Calculated properties

According to r²SCAN, mercury nickel manganese selenide (HgNiMn2Se4) [Pmn2_1] has a maximum atomic magnetic moment μ_max of 4.25 μB, a magnetization of 0.47 T, a magnitude of the spin polarisation P at the Fermi energy of 100 % and an energy advantage of parallel spin alignment over the best alternative arrangement of 21 meV per magnetic atom.
At the r²SCAN level, vanadium iron boride (VFeB2) [Pmma] shows a maximum atomic magnetic moment μ_max of 2.02 μB, a magnetization of 0.77 T, a magnitude of the spin polarisation P at the Fermi energy of 5 % and an energy advantage of parallel spin alignment over the best alternative arrangement of 18 meV per magnetic atom.
According to r2SCAN+U, FeRuF8 [C2/m] has a maximum atomic magnetic moment μ_max of 4.08 μB, a magnetization of 0.00 T and an energy advantage of parallel spin alignment over the best alternative arrangement of -49 meV per magnetic atom.
At the GGA-PBE level, Mn2RuPt intermetallic [Fm-3m] shows a maximum atomic magnetic moment μ_max of 3.43 μB, a magnetization of 0.00 T, a magnitude of the spin polarisation P at the Fermi energy of 0.0 % and an energy advantage of parallel spin alignment over the best alternative arrangement of -74 meV per magnetic atom.
According to r²SCAN, europium palladium arsenide (EuPdAs) [P6_3/mmc] has a maximum atomic magnetic moment μ_max of 6.71 μB, a magnetization of 0.00 T, a magnitude of the spin polarisation P at the Fermi energy of 0.0 % and an energy advantage of parallel spin alignment over the best alternative arrangement of -1 meV per magnetic atom.
At the r2SCAN+U+rVV10 level, rubidium chromium chloride (Rb4Cr3Cl10) [C2] (remark: the magnetic order is undecided) shows a maximum atomic magnetic moment μ_max of 3.41 μB, a magnetization of 0.10 T and an energy advantage of parallel spin alignment over the best alternative arrangement of -32 meV per magnetic atom.
According to GGA-PBE, cesium europium trichloride [Pnma] has a maximum atomic magnetic moment μ_max of 6.84 μB, a magnetization of 0.45 T and an energy advantage of parallel spin alignment over the best alternative arrangement of 1 meV per magnetic atom.
At the r2SCAN+rVV10 level, Eu2P2O7 [C2/m] shows a maximum atomic magnetic moment μ_max of 6.74 μB, a magnetization of 1.02 T and an energy advantage of parallel spin alignment over the best alternative arrangement of 1 meV per magnetic atom.
According to GGA-PBE, sodium iron chromium fluoride (NaFeCrF6) [P1] has a maximum atomic magnetic moment μ_max of 3.42 μB, a magnetization of 0.10 T, a magnitude of the spin polarisation P at the Fermi energy of 100 % and an energy advantage of parallel spin alignment over the best alternative arrangement of -15 meV per magnetic atom.
According to r2SCAN+U, cobalt dititanate [Cmcm] has a maximum atomic magnetic moment μ_max of 2.54 μB, a magnetization of 0.00 T and an energy advantage of parallel spin alignment over the best alternative arrangement of -12 meV per magnetic atom.
According to r2SCAN+rVV10, CrClF [Pmmn] has a maximum atomic magnetic moment μ_max of 3.01 μB, a magnetization of 0.00 T and an energy advantage of parallel spin alignment over the best alternative arrangement of -2 meV per magnetic atom.
At the GGA-PBE level, cesium thallium iron oxide (CsTl4FeO4) [I-4] shows a maximum atomic magnetic moment μ_max of 3.41 μB, a magnetization of 0.00 T and an energy advantage of parallel spin alignment over the best alternative arrangement of -3 meV per magnetic atom.
At the GGA-PBE level, europium ruthenium phosphide (EuRu2P2) [I4/mmm] shows a maximum atomic magnetic moment μ_max of 6.71 μB, a magnetization of 0.93 T, a magnitude of the spin polarisation P at the Fermi energy of 39 % and an energy advantage of parallel spin alignment over the best alternative arrangement of 12 meV per magnetic atom.
According to r2SCAN+U, sodium chromium vanadium oxide (NaCrVO4) [Cmc2_1] has a maximum atomic magnetic moment μ_max of 2.35 μB, a magnetization of 0.00 T and an energy advantage of parallel spin alignment over the best alternative arrangement of -27 meV per magnetic atom.
According to r²SCAN, iron dioxide [P-31m] has a maximum atomic magnetic moment μ_max of 3.78 μB, a magnetization of 0.00 T, a magnitude of the spin polarisation P at the Fermi energy of 87 % and an energy advantage of parallel spin alignment over the best alternative arrangement of -54 meV per magnetic atom.
Experiment gives KCrSe2 (R-3m) a saturation moment per atom of 0.6825 μB (in a saturating field, 2 K, vibrating-sample magnetometry). At the r2SCAN+rVV10 level, potassium chromium selenide (KCrSe2) [R-3m] (remark: the magnetic order is undecided) shows a maximum atomic magnetic moment μ_max of 2.99 μB, a magnetization of 0.38 T and an energy advantage of parallel spin alignment over the best alternative arrangement of 0.0 meV per magnetic atom.